First-principles data

an estimate of Ce³⁺'s light (PBEsol ΔSCF and a learned potential's force constants) gives Ba5Sc6O14 (Cmc21) (site: Ba2) an estimated Ce³⁺ Stokes shift of 0.56 eV and a predicted full width at half maximum of each of the two Ce³⁺ emission sub-bands at 300 K of 299 meV.